First-principles data

r²SCAN gives CaIrIn5 (P4/mmm) an elastic constant (C11) of 129 GPa, an elastic constant (C12) of 34.2 GPa, an elastic constant (C13) of 46.3 GPa, an elastic constant (C33) of 100 GPa, an elastic constant (C44) of 37.4 GPa and an elastic constant (C66) of 29.1 GPa.
r²SCAN gives cristobalite silica (P4₁2₁2) an elastic constant (C11) of 58.2 GPa, an elastic constant (C12) of 4.2 GPa, an elastic constant (C13) of -8.8 GPa, an elastic constant (C33) of 46.8 GPa, an elastic constant (C44) of 75.1 GPa and an elastic constant (C66) of 27.8 GPa. Measurements on SiO2 (P41212) find a C11 of 59.4 GPa (Brillouin scattering), a C12 of 3.8 GPa (single crystal, Brillouin scattering), a C13 of -4.4 GPa (single crystal, Brillouin scattering), a C33 of 42.4 GPa (Brillouin scattering), a C44 of 67.2 GPa (Brillouin scattering) and a C66 of 25.7 GPa (single crystal, Brillouin scattering).